{"compound": "D022 Al3Nb", "space_group": "I4/mmm, No. 139", "method": "HSEsol", "theoretical energy gap [eV]": 0.00, "measured": "Al3Nb (phase not stated): band gap 0 eV (metallic, no gap)"}
{"compound": "Hf3Pt2FeAl3", "space_group": "P-62m", "method": "LDA", "remark": "doubtful", "density of states within about 0.2 eV of the Fermi energy [states/eV per atom]": 0.533}
{"compound": "Co4NiAl3", "space_group": "P4mm", "method": "GGA-PBEsol", "E_f [eV atom⁻¹]": -0.27}
{"compound": "Bi3SbSe3", "space_group": "P21/m, No. 11", "method": "PET-OMAD-S (machine-learned potential)", "K0 [GPa]": 25}
{"compound": "TiB", "space_group": "Pnma", "system": "+2.4% biaxial strain in the (010) plane, other dimensions held", "method": "HSE", "theoretical energy gap [eV]": 0.00, "measured": "unstrained TiB (Pnma): band gap 0 eV (a metal, no gap)"}
{"compound": "Nb5C4N", "space_group": "R-3m, No. 166", "method": "OFR2", "atomic volume [Å3/atom]": 11.1}
{"compound": "GaBPAs", "space_group": "R3m, No. 160", "method": "BEEF-vdW", "polycrystalline shear wave velocity [km s⁻¹]": 3.981, "Debye temperature from elastic constants [K]": 503.7}
{"compound": "Sr3Mg2Ag2Sb4", "space_group": "P-3m1", "method": "TASK", "theoretical energy gap [eV]": 0.91}
{"compound": "Zn4S2SeTe", "space_group": "Pm", "method": "GW (G0W0@r²SCAN)", "theoretical energy gap [eV]": 1.90}
{"compound": "AuRbSe", "space_group": "Cmcm, No. 63", "system": "+2% isotropic strain within the (001) plane", "method": "PET-OMAD-S+D3(BJ) (machine-learned potential)", "strain energy [meV/atom]": 3.053, "⟨σ∥⟩ (tension positive) [GPa]": 0.809}
{"compound": "C40H60N2O6", "space_group": "P-1, No. 2", "system": "at p = 2 GPa", "method": "r²SCAN+D3(BJ)", "remark": "doubtful: the cell isn't fully relaxed", "atomic volume [Å3/atom]": 7.1, "measured": "C40H60N2O6 (P-1) at ambient pressure: volume 8.25 Å³/atom (120 K, diffraction)"}
{"compound": "Cd5S3Se2", "space_group": "Immm, No. 71", "method": "HSE", "d_max from Cd to its first coordination shell [Å]": 2.866}